[DFT (PBEsol)] cubic K3NaNb4O12 (Im-3m), (111) plane strained biaxially by -1.2% (remark: doubtful: the result may have an error that comes from the set-up or the analysis): average electron effective mass = 0.38 m_0
[SevenNet-0 (machine-learned potential)] hexagonal HfCuZn (P-62m): atomic volume = 16.0 Å3/atom
[PET-OMat-S (machine-learned potential)] monoclinic Rh2Pt2Cu3 (C2/m): G_VRH = 70.03 GPa, isotropic Young's modulus in the Voigt–Reuss–Hill (VRH) scheme = 187.1 GPa, polycrystalline Poisson's ratio ν (Hill average) = 0.336, longitudinal sound velocity vl (polycrystalline) = 4.564 km s⁻¹, polycrystalline transverse sound velocity = 2.269 km s⁻¹, ΘD (elastic) = 316.7 K
[HSE06+D3] C3H9ClSi (P21/m), +3.6% shear strain between [001] and [010]: average electron effective mass = 0.55 m_0
[PBEsol+SOC] trigonal MgLaNi2Sb2 (P-3m1): density of electronic states g(E) within roughly 0.2 eV on either side of the Fermi level = 0.519 states/eV per atom
[DFT (PBEsol)] orthorhombic BaCa3Se4 (Cmmm): hole effective mass (harmonic mean over directions) = 0.413 m_0, G_VRH = 29.72 GPa, isotropic Young's modulus in the Voigt–Reuss–Hill (VRH) scheme = 73.99 GPa, polycrystalline Poisson's ratio ν (Hill average) = 0.245, longitudinal sound velocity vl (polycrystalline) = 4.536 km s⁻¹
[rev-vdW-DF2] rhombohedral vanadium disulfide (R3m): mass per unit volume = 3.851 g cm⁻³, average distance from each atom to its closest neighbor = 2.342 Å, a = 3.159 Å, lattice parameter c = 34.45 Å, mean bond length between the V site and its 6 nearest neighbours = 2.343 Å
[PET-OMat-S+D3(BJ) (machine-learned potential)] triclinic C22H24S2 (P-1), pressure: 0.5 GPa: atomic volume = 8.7 Å3/atom; vs experimental value: C22H24S2 (P-1) at ambient pressure: volume = 9.79 Å³/atom (300 K, diffraction)
[DFT (r2SCAN)] monoclinic zirconium dioxide, +4.5% shear deformation between [010] and [100] (remark: doubtful): hole effective mass (harmonic mean over directions) = 2.698 m_0
[HISS] tetragonal LuAgP2 (P4/nmm): atomic volume = 18.0 Å3/atom
[PET-MAD-S 1.6 (machine-learned potential)] Sn6GeSi5 (P3m1): elastic constant C44 = 24.10 GPa, polycrystalline Poisson's ratio ν (Hill average) = 0.281, empirical-model Hv = 4.356 GPa, longitudinal sound velocity vl (polycrystalline) = 4.519 km s⁻¹, polycrystalline transverse sound velocity = 2.492 km s⁻¹, ΘD (elastic) = 273.7 K
[hybrid DFT (HSE06)] CaB2Se4 (I4/m): atomic volume = 22.2 Å3/atom
[PET-OMat-S (machine-learned potential)] tetragonal V8Ir (I4/mmm) (remark: without LO-TO splitting): highest Γ-point phonon frequency = 324 1/cm
[DFT (PBEsol)] Zr5TaGe4 (P4/m), -1% biaxial strain in the (001) plane: atomic volume = 18.2 Å3/atom
[PET-OMat-S (machine-learned potential)] orthorhombic FeCu3 (Cmcm) (remark: doubtful): ΘD (elastic) = 330.7 K
[DFT (r2SCAN)] Zr4Ni5Ag3Sn4 (P-43m): a = 6.472 Å, mass per unit volume = 8.925 g cm⁻³, average distance from each atom to its closest neighbor = 2.752 Å
[rev-vdW-DF2] monoclinic tellurium dioxide (C2/c), +4.5% shear deformation between [100] and [010]: computed Eg = 2.44 eV; vs experimental value: unstrained TeO2 (P43212): band gap = 3.69 eV (powder, 295 K, diffuse reflectance)
[hybrid DFT (HSE06)] orthorhombic Ba2SrY3Ag3In3 (Imm2): enthalpy of formation = -0.30 eV per atom
[hybrid DFT (HSE06)] monoclinic Ga2ScAlO6 (C2/m): enthalpy of formation = -2.52 eV per atom
[PBEsol+D3(BJ)] C4H12F4O2Se2Sn2 (P-1), -1.2% uniaxial strain along [100] (remark: doubtful: the cell may not be fully relaxed): hole effective mass (harmonic mean over directions) = 2.551 m_0
[v2-sregTM] tetragonal BaMg2Au2 (I4/mmm), +1.5% uniaxial deformation along [001], cell otherwise fixed: density of electronic states g(E) within roughly 0.2 eV on either side of the Fermi level = 0.461 states/eV per atom
[DFT (PBEsol)] monoclinic GaAl6NAs6 (Cm): atomic volume = 20.5 Å3/atom
[BEEF-vdW] rhombohedral Y3Co7Ir2 (R-3m): density of electronic states g(E) within roughly 0.4 eV on either side of the Fermi level = 1.380 states/eV per atom, spin polarization ratio near the Fermi energy = -38.31 %, maximum atom-resolved spin moment = 1.274 Bohr magnetons
[hybrid DFT (HSE06)] Cd2Sn2AsSb3 (C2), -2.25% biaxial strain in the (100) plane, other dimensions held: computed Eg (direct) = 0.374 eV
[PET-OMAD-S (machine-learned potential)] tetragonal La2InO2 (I4/mmm), (001) plane strained biaxially by +0.8%: energy relative to the unstrained structure = 1.282 meV per atom, avg. in-plane stress (+ = tension) = 1.117 GPa
[OFR2] D019 Ni3In, ferromagnetic: atomic volume = 12.5 Å3/atom
[DFT (r2SCAN)] tetragonal Fe6GaAl (P4/mmm): atomic volume = 12.1 Å3/atom
[r2SCAN+rVV10] hexagonal CuNiSn (P-62m): enthalpy of formation = 0.08 eV per atom
[PET-MAD-S 1.6+D3(BJ) (machine-learned potential)] SrTiV2O8 (C2/m): G_VRH = 36.93 GPa, isotropic Young's modulus in the Voigt–Reuss–Hill (VRH) scheme = 92.65 GPa, relative energy vs. the P-3m1 polymorph = -11.55 meV per atom, polycrystalline Poisson's ratio ν (Hill average) = 0.254, longitudinal sound velocity vl (polycrystalline) = 5.586 km s⁻¹, polycrystalline transverse sound velocity = 3.206 km s⁻¹
[HISS] cubic VNi7 (Fm-3m) (remark: doubtful): atomic volume = 12.5 Å3/atom
[DFT (r2SCAN)] cubic Zr2Ru6C (Fm-3m): mass per unit volume = 10.40 g cm⁻³, average distance from each atom to its closest neighbor = 2.227 Å, a = 7.996 Å, mean bond length between the Zr site and its 12 nearest neighbours = 2.828 Å
[DFT (PBEsol)] Hg2TlAlCl4 (Cm): hole effective mass (harmonic mean over directions) = 0.209 m_0, G_VRH = 3.17 GPa, isotropic Young's modulus in the Voigt–Reuss–Hill (VRH) scheme = 8.54 GPa, polycrystalline Poisson's ratio ν (Hill average) = 0.347, longitudinal sound velocity vl (polycrystalline) = 1.611 km s⁻¹, polycrystalline transverse sound velocity = 0.779 km s⁻¹